DFT results

| Formula | Space group | Case | Method | Computed Eg [eV] | experiment |
|---|---|---|---|---|---|
| rock salt scandium monoselenide | - | - | r2SCAN meta-GGA | 0.00 | - |
| S1 Zr2 | P6₃/mmc | +0.75% uniaxial strain along [0001] | HSE06 hybrid DFT | 0.00 | - |
| Ga1 Nb1 Ni2 | P4/mmm | - | DFT (PBEsol) | 0.00 | Ga1 Nb1 Ni2 (Fm-3m): band gap = 0 eV (a metal, no gap) |
| digallium trisulfide | R-3c | - | evGW@r²SCAN | 1.81 | Ga2S3 (Cc): band gap = 2.8 eV |
| iridium monosilicide | P2₁/c | - | r2SCAN meta-GGA | 0.00 | - |
| two-layer pseudowollastonite (monocalcium silicate) | C2/c | +1.2% uniaxial strain along [001] | HSE06 hybrid DFT | 6.53 | - |
| H2 Hf1 Se1 | Pmn2₁ | +1% uniaxial strain along [100] | DFT (PBEsol) | 0.00 | - |
| As1 Be1 Cu1 | R-3m | - | HSE06 hybrid DFT | 1.11 | - |